Crystal & Symmetry & Case & Method & Remark & Result & lab value \\
\hline
MnRuPtNi5 & Immm & - & PBEsol & - & density 11.39 g/cm³; mean distance to the nearest neighbour 2.505 Å; lattice constant a 7.165 Å; lattice constant b 7.212 Å; lattice constant c 7.277 Å; mean distance from the Ru site to its 12 nearest neighbours 2.552 Å & - \\
Al2SbBr & Cm & - & PBE+D3(BJ) & - & density 3.820 g/cm³; mean distance to the nearest neighbour 2.583 Å; lattice constant a 16.27 Å; lattice constant b 4.244 Å; lattice constant c 10.17 Å; β of the conventional cell 108.3 ° & - \\
LuGa2AlO6 & R3 & - & PBEsol & - & density 7.083 g/cm³; mean distance to the nearest neighbour 1.941 Å; lattice constant a 5.091 Å; lattice constant c 13.70 Å; mean distance from the Lu site to its 6 nearest neighbours 2.190 Å & - \\
ZrNb2MoN4 & P2/m & - & PBEsol & - & density 8.294 g/cm³; mean distance to the nearest neighbour 2.198 Å; lattice constant a 5.058 Å; lattice constant b 2.929 Å; lattice constant c 5.797 Å; β of the conventional cell 90.14 ° & - \\
β-Sb2O3 & - & - & PBEsol & - & density 5.947 g/cm³; mean distance to the nearest neighbour 2.009 Å; lattice constant c 5.384 Å; mean distance from the Sb site to its 5 nearest neighbours 2.218 Å & density = 5.67 g/cm³ (orthorhombic (valentinite), 298 K), a = 4.9, b = 12.449, c = 5.41 Å (diffraction, on the paper's own axes) \\
TiSi2O6 & C222 & C222-ordered, unlike-pair fraction 33% & LDA & - & density 2.413 g/cm³; mean distance to the nearest neighbour 1.652 Å; lattice constant a 5.218 Å; lattice constant b 9.017 Å; lattice constant c 11.70 Å & - \\
HfVO4 & P4/mmm & - & r2SCAN & - & density 8.323 g/cm³; mean distance to the nearest neighbour 2.099 Å; lattice constant a 3.464 Å; lattice constant c 4.878 Å; mean distance from the V site to its 8 nearest neighbours 2.089 Å & - \\
Ti3YN & Pm-3m & - & PBEsol & - & density 5.238 g/cm³; mean distance to the nearest neighbour 2.315 Å; lattice constant a 4.275 Å; mean distance from the Y site to its 12 nearest neighbours 3.023 Å & - \\
CdAl & R-3m & - & PBEsol & - & density 6.097 g/cm³; mean distance to the nearest neighbour 2.948 Å; lattice constant a 2.948 Å; lattice constant c 15.13 Å; shortest distance from Cd to another atom 2.948 Å & - \\
BAl7N8 & Cm & - & PBEsol & - & density 3.273 g/cm³; mean distance to the nearest neighbour 1.803 Å; lattice constant a 20.22 Å; lattice constant b 3.057 Å; lattice constant c 5.295 Å; β of the conventional cell 104.9 ° & - \\
Ga2SeTe2 & R-3m & - & rev-vdW-DF2 & - & density 6.262 g/cm³; mean distance to the nearest neighbour 2.754 Å; lattice constant a 3.947 Å; lattice constant c 27.92 Å; mean distance from the Ga site to its 6 nearest neighbours 2.784 Å & - \\
WCoSi2 & P4/mmm & - & PBE & - & density 9.836 g/cm³; mean distance to the nearest neighbour 2.509 Å; lattice constant a 2.967 Å; lattice constant c 5.734 Å; mean distance from the W site to its 14 nearest neighbours 2.749 Å & - \\
ordered Al0.25In0.25Ga0.5P0.75As0.25 & Imm2 & - & PBEsol & - & density 4.222 g/cm³; mean distance to the nearest neighbour 2.395 Å; lattice constant a 7.917 Å; lattice constant b 7.930 Å; lattice constant c 11.25 Å & - \\
BeY3PS4 & P-43m & -3% biaxial strain in the (001) plane & PBE & - & density 3.660 g/cm³; mean distance to the nearest neighbour 2.358 Å; shortest distance from S to its first shell of neighbours 2.042 Å; longest distance from S to its first shell of neighbours 2.042 Å; strain normal to the (001) plane 3.586 % & - \\
Nb3Ir & Pm-3n & - & PBE & - & density 11.37 g/cm³; mean distance to the nearest neighbour 2.657 Å; lattice constant a 5.162 Å; mean distance from the Ir site to its 12 nearest neighbours 2.885 Å & density = 11.52 g/cm³, a = 5.135 Å (A15) \\
ordered Ga0.5Al0.5Bi & R3m & - & PBEsol & - & density 6.692 g/cm³; mean distance to the nearest neighbour 2.745 Å; lattice constant a 4.488 Å; lattice constant c 21.97 Å; mean distance from the Bi site to its 4 nearest neighbours 2.747 Å & - \\
Ga2NP & P-6m2 & - & PBE+D3(BJ) & - & density 4.432 g/cm³; mean distance to the nearest neighbour 2.113 Å; lattice constant a 3.659 Å; lattice constant c 5.958 Å; mean distance from the Ga site to its 3 nearest neighbours 2.113 Å & - \\
A15 Nb3Ga & Pm-3n & - & PBE & - & density 8.322 g/cm³; mean distance to the nearest neighbour 2.667 Å; lattice constant a 5.181 Å; mean distance from the Ga site to its 12 nearest neighbours 2.896 Å & a = 5.17 Å (annealed) \\
BaSrHf2S6 & P-6m2 & - & PBE & - & density 5.127 g/cm³; mean distance to the nearest neighbour 2.717 Å; lattice constant a 6.841 Å; lattice constant c 6.186 Å; mean distance from the Hf site to its 6 nearest neighbours 2.542 Å & - \\
CrP & P6_3/mmc & initially wurtzite & PBEsol & - & density 4.582 g/cm³; mean distance to the nearest neighbour 2.251 Å; lattice constant a 3.900 Å; lattice constant c 4.567 Å; shortest distance from Cr to another atom 2.251 Å & CrP (Pnma): density = 5.49 g/cm³ (X-ray) \\
Heusler MnPd2Sb & Fm-3m & under uniaxial strain of +0.8% in the [001] direction & PBEsol & - & density 10.03 g/cm³; mean distance to the nearest neighbour 2.756 Å; shortest distance from Mn to its first shell of neighbours 2.756 Å; longest distance from Mn to its first shell of neighbours 2.756 Å; mean transverse strain -0.421 % & - \\
Ni3AgBi & P-6m2 & - & PBE & - & density 9.999 g/cm³; mean distance to the nearest neighbour 2.508 Å; lattice constant a 4.322 Å; lattice constant c 5.061 Å; mean distance from the Ag site to its 8 nearest neighbours 2.727 Å & - \\
ordered Hf0.5Ti0.5Si0.5Ge0.5O4 & I-4m2 & - & PBEsol & - & density 5.939 g/cm³; mean distance to the nearest neighbour 1.748 Å; lattice constant a 6.497 Å; lattice constant c 6.028 Å; mean distance from the Ti site to its 8 nearest neighbours 2.108 Å & - \\
ordered HfGe0.5Si0.5O4 & Cmmm & - & PBEsol & - & density 7.718 g/cm³; mean distance to the nearest neighbour 1.871 Å; lattice constant a 6.414 Å; lattice constant b 6.555 Å; lattice constant c 5.994 Å; mean distance from the Hf site to its 6 nearest neighbours 2.053 Å & - \\
NiIn3 & P6_3/mmc & - & PBEsol & - & density 7.278 g/cm³; mean distance to the nearest neighbour 2.580 Å; lattice constant a 8.573 Å; lattice constant c 2.891 Å; shortest distance from Ni to another atom 2.580 Å & - \\
FeIr3Ni3Ge & P4mm & - & PBEsol & not the ground state & density 14.80 g/cm³; mean distance to the nearest neighbour 2.527 Å; lattice constant a 3.742 Å; lattice constant c 7.060 Å; mean distance from the Ir site to its 12 nearest neighbours 2.626 Å & - \\
FeCoB2 & Pmc2_1 & - & PBE & - & density 7.217 g/cm³; mean distance to the nearest neighbour 1.960 Å & - \\
LiMg & P4/mmm & - & PBEsol & - & density 1.304 g/cm³; mean distance to the nearest neighbour 2.957 Å; mean distance from the Mg site to its 12 nearest neighbours 3.095 Å & - \\
AlB2P3 & Fmm2 & - & rev-vdW-DF2 & - & density 2.062 g/cm³; mean distance to the nearest neighbour 1.921 Å; lattice constant a 3.395 Å; lattice constant b 7.367 Å; lattice constant c 18.23 Å; mean distance from the P site to its first shell of neighbours 1.893 Å & - \\
LiRuIn2 & Fm-3m & - & PBE & - & density 8.084 g/cm³; mean distance to the nearest neighbour 2.824 Å; lattice constant a 6.522 Å; mean distance from the In site to its 8 nearest neighbours 2.824 Å & a = 6.439 Å (diffraction) \\
PdPtGe2 & Pmn2_1 & - & PBEsol & - & density 11.59 g/cm³; mean distance to the nearest neighbour 2.484 Å; lattice constant a 3.656 Å; lattice constant b 5.726 Å; lattice constant c 6.118 Å; mean distance from the Pt site to its 10 nearest neighbours 2.725 Å & - \\
ordered Sn0.4Si0.6 & R-3m & - & PBEsol & - & density 4.226 g/cm³; mean distance to the nearest neighbour 2.500 Å; lattice constant a 4.130 Å; lattice constant c 51.36 Å; mean distance from the Sn site to its 4 nearest neighbours 2.623 Å & - \\